Calculated properties

Formula & Symmetry & System & Functional & Remark & Result & experiment \\
\hline
tetragonal CaAl$_2$S$_4$ & I422, no. 97 & - & HSE06 hybrid DFT & - & calculated minimum direct band gap 4.788 eV & CaAl2S4 (Fddd): optical gap = 4.83 eV (at 13 K, by optical absorption, on a single crystal) \\
MgHgZn2S4 & I-42m & - & PET-OMat-S+D3(BJ) (machine-learned potential) & without LO-TO splitting & highest Γ-point phonon frequency 383 cm⁻¹ & - \\
triclinic ZnHgIn$_2$F$_{10}$ & P-1, no. 2 & - & HSE06 hybrid DFT & - & calculated band gap 4.16 eV & - \\
tetragonal CoGa$_2$ & P4/mmm, no. 123 & +2% equibiaxial strain in (110) & r2SCAN meta-GGA & - & lattice strain perpendicular to the (110) planes -1.872 % & - \\
GaAlB2N4 & Pm & -1.5% biaxial strain in the (010) plane & PET-OMat-S (machine-learned potential) & - & strain-induced change in total energy 7.523 meV per atom; average in-plane stress (tensile positive) -9.775 GPa & - \\
rhombohedral GaAlSb$_2$ & R3m, no. 160 & - & HSE06 hybrid DFT & doubtful: it includes the strain energy of another functional's geometry & enthalpy of formation -0.26 eV per atom & - \\
cubic Ba$_2$ScAuO$_6$ & Fm-3m, no. 225 & - & DFT (PBEsol) & doubtful & electron effective mass m* 0.53 m₀ & - \\
tetragonal Rb$_2$NbSeCl$_5$ & I4mm, no. 107 & P = 2 GPa & DFT (PBEsol) & doubtful & ε(0) 8.2 & - \\
orthorhombic Zr$_4$Nb$_4$Sn$_3$Ge & Amm2, no. 38 & - & r2SCAN meta-GGA & - & ρ$_{calc}$ 7.816 g cm⁻³; mean NN distance 2.853 angstrom; a 5.675 angstrom; lattice constant b 5.673 angstrom; c 15.38 angstrom; mean nearest-neighbour (NN) distance of tin for a coordination number of 9 2.913 angstrom & - \\
monoclinic CdSbP & C2, no. 5 & under uniaxial strain of +1.5% in the [100] direction & DFT (PBEsol) & - & mean atomic volume 25.9 Å³/atom & - \\
RaIn2H6 & R3m & - & N12 & - & electron effective mass m* 0.54 m₀ & - \\
tetragonal BaLaRuO$_4$ & I4mm, no. 107 & - & r2SCAN meta-GGA & - & magnetic moment 0.14 μ_B/atom & - \\